Calculated properties

Within PBE+D3(BJ), InNbP$_2$I$_2$ (P2/m) is found to have a mean atomic volume of 25.9 Å³/atom.
Within DFT (PBEsol), CdHgSe$_2$ (R3m) (with the lattice vectors of CdHgS$_2$) is found to have a mean nearest-neighbour (NN) spacing of 2.529 Å and a Se-site bond length averaged over the 4 nearest neighbours of 2.536 Å.
Within PET-OMAD-S (machine-learned potential), Ti$_3$NbSi$_2$Ge$_2$ (Pmmm) (remark: without LO-TO splitting) is found to have a highest-frequency Γ mode without LO–TO splitting of 372 1/cm.
Within r2SCAN+D3(BJ), rock-salt AgCl (Fm$\bar{3}$m) (remark: without LO-TO splitting) is found to have a highest-frequency Γ mode without LO–TO splitting of 128 1/cm. As measured, AgCl (Fm-3m) has a highest zone-centre phonon of 119 cm⁻¹ (25 K, far-infrared reflection).
Ni$_2$NH (P$\bar{4}$m2) (under an applied pressure of 8 GPa) was studied in PET-MAD-S 1.6 (machine-learned potential), where its mean atomic volume equals 8.0 Å³/atom.
GdRh$_4$In$_2$Ge$_4$ (I$\bar{4}$2m) was studied in PBE+U, where its unit-cell edge length a equals 6.940 Å and its unit-cell edge length c equals 8.726 Å.
Within PBE+D3, β-K$_2$CO$_3$ is found to have a conduction-band effective mass of 0.60 m_0.
Within PET-MAD-S 1.6+D3(BJ) (machine-learned potential), wurtzite GaN (P63mc) (+1.6% biaxial strain in the (11-20) plane) is found to have a mean atomic volume of 11.5 Å³/atom. Experimentally, unstrained GaN (P63mc) has a volume of 11.52 Å³/atom (diffraction).